Compound	Symmetry	experiment	Theory	Result
rhombohedral Al2SiO5	R32	Al2SiO5 (Pnma): band gap 9.1 eV (single crystal, XPS valence edge plus core-level electron energy loss onset)	HSE06	calculated minimum vertical gap between the valence and conduction bands 7.62 eV
trigonal Zr4C3Cl2	P-3m1	-	r²SCAN	average volume per atom 16.4 Å³/atom